monoclinic BaO4 (C2/c, monoclinic) by SevenNet-0 (machine-learned potential) (remark: doubtful: it relaxed to a cell whose proportions differ from the given one's by over 8%) -> volume 15.4 Å3/atom
(100)-oriented orthorhombic ZrNbSb surface (Pnma, orthorhombic), 14.7 Å slab by optB88-vdW -> calculated band gap 0.00 eV
Y3PSe2, film with its surfaces parallel to the (10-10) planes, approximately 14 Å thick, {211} in cubic notation by HISS -> calculated band gap 0.00 eV
alpha-Ga4GeO8 (C2/m, monoclinic), substitutional molybdenum on the gallium site (Mo_Ga) (4-fold site), 12.5% Mo doping by HISS (remark: doubtful: the cells may differ in a second way, such as a distortion that only some of them made, so their differences needn't come from the stated change) -> calculated widest DOS gap near the Fermi level EF 2.305 eV, calculated E_gap (HOMO-LUMO) 2.305 eV, cell spin magnetic moment 3 μB, largest atomic spin magnetic moment 1.843 μB
orthorhombic Mg2NiGa3 (Cmcm, orthorhombic) by r2SCAN -> a 5.388 Å, cell parameter along the b axis 8.521 Å, c lattice constant 8.290 Å, volumetric mass density 5.523 g/cm³, average nearest-neighbor distance 2.600 Å, shortest interatomic distance 2.474 Å [observed: a = 5.415, b = 8.651, c = 8.562 Å (single crystal, single-crystal X-ray diffraction, on the paper's own axes)]
(100)-oriented tetragonal AuAg8 surface (I4/mmm, tetragonal), 17.2 Å slab by vdW-DF -> work function φ 4.06 eV
In3AlP3Sb (Pm), neutral Sb interstitial, 32-atom cell by LDA (remark: doubtful) -> cell spin magnetic moment 0.191 μB, largest atomic spin magnetic moment 0.026 μB
HfGe3O8 (P2/m), neutral Li interstitial, 48-atom cell, from the pure elements by PBEsol -> E_f -0.54 eV
tetragonal Ti3Ru2Au (P4/mmm, tetragonal) by PET-OMat-S (machine-learned potential) -> formation energy per atom -0.59 eV atom⁻¹
triclinic Cd3HgMg2O6 (P1, triclinic) by revTPSS (remark: doubtful: it includes the strain energy of another functional's geometry) -> ΔH_mix relative to Hg2MgO3 (Cmc21) and Cd2MgO3 (Cmc21) -1.180 meV per atom
Ti2GaC MAX phase (P63/mmc), V substituting for Ga, 1 in 8 by HSE06 -> density of states within about 0.4 eV of the Fermi energy 0.348 states/eV per atom, spin polarization near the Fermi level 3.40 %, cell spin magnetic moment 2.979 μB, largest atomic spin magnetic moment 2.472 μB
rhombohedral CsRhSe2 (R3m, rhombohedral) by MACE-MPA-0 (machine-learned potential) -> softest optical mode frequency at q = 0 (negative if unstable) 52.21 cm-1